* SnCuO2 [I4mm, No. 107]: DFT-LDA volume 15.1 Å³ per atom
* β-Ti: DFT (PBE) volume 17.3 Å³ per atom [experimental value: volume 17.68 Å³/atom (298 K, diffraction)]
* 4H-ZnS [P6_3mc, No. 186], -1.6% (0001) biaxial strain: AM05 volume 18.8 Å³ per atom [experimental value: unstrained ZnS (4-layer polytype, P63mc): volume 19.81 Å³/atom (diffraction)]
* NiPt2Fe [Cmmm, No. 65], +2% (001) biaxial strain: DFT (PBEsol) volume 13.4 Å³ per atom
* Mo5Ti3CN7 [Cm, No. 8], +3.6% (010) biaxial strain: PET-OMAD-S (machine-learned potential) volume 10.3 Å³ per atom
* AlNaTe2 [I4/mcm, No. 140], under uniaxial strain of +3% in the [100] direction: PET-OMAD-S (machine-learned potential) volume 28.1 Å³ per atom
* SnPbSSe [Amm2, No. 38], under uniaxial strain of +1.6% in the [100] direction: vdW-DF-C09 volume 26.0 Å³ per atom
* ordered Sn0.5Ge0.5 [Pmm2, No. 25]: DFT (PBE) volume 29.9 Å³ per atom
* wurtzite GaN [P63mc], -2% biaxial strain in the (0001) plane: GFN1-xTB (tight binding) volume 12.6 Å³ per atom [experimental value: unstrained GaN (P63mc): volume 11.52 Å³/atom (diffraction)]
* ZrSi3C2Ge2 [R3m, No. 160], under 12 GPa: GFN1-xTB (tight binding) volume 15.0 Å³ per atom
* Te [Pm-3m]: PET-OMat-S (machine-learned potential) volume 32.9 Å³ per atom [experimental value: Te (P3221): volume 33.77 Å³/atom (diffraction)]
* ordered K0.5Li0.5TaO3 [R32, No. 155]: MACE-MPA-0 (machine-learned potential) volume 12.4 Å³ per atom
* L12 Fe3Pt [Pm-3m], at 3 GPa: DFT (PBE) volume 12.8 Å³ per atom [experimental value: Fe3Pt (Pm-3m) at ambient pressure: volume 14.49 Å³/atom (diffraction)]
* ordered AgTa0.5Nb0.5O3 [R3, No. 146]: DFT-LDA volume 11.6 Å³ per atom
* InAu2Ag [F-43m, No. 216]: PET-MAD-S 1.6 (machine-learned potential) volume 18.6 Å³ per atom
* MgPbSeTe [R3m, No. 160]: PET-OMat-S (machine-learned potential) volume 28.1 Å³ per atom
* AlB5P6 [Amm2, No. 38]: vdW-DF (remark: doubtful: it relaxed to a cell whose proportions differ from the given one's by over 8%) volume 18.8 Å³ per atom
* Al2BiLaO6 [I-42m, No. 121]: DFT (PBE) volume 11.1 Å³ per atom
* ordered W0.5Mo0.5SSe [P-6m2, No. 187], under uniaxial strain of -0.5% in the [1-100] direction: rev-vdW-DF2 volume 19.1 Å³ per atom
* W2InNaO8 [I-4, No. 82]: PET-MAD-S 1.6 (machine-learned potential) volume 12.0 Å³ per atom [experimental value: W2InNaO8 (P2/c): volume 12.27 Å³/atom (diffraction)]
* RuLaBa2O6 [R-3, No. 148]: RPBE (remark: not the ground state) volume 16.4 Å³ per atom [experimental value: RuLaBa2O6 (P-1): volume 15.59 Å³/atom (diffraction)]
* HfZrTa2O8 [Pm]: DFT (PBEsol) volume 10.9 Å³ per atom
* ZrGeSi [C2/c], -3.6% uniaxial strain along [001]: DFT (PBEsol) volume 16.6 Å³ per atom
* BiTlCs2F6 [Fm-3m, No. 225]: PET-OMAD-S (machine-learned potential) volume 23.2 Å³ per atom [experimental value: volume 23.01 Å³/atom (diffraction)]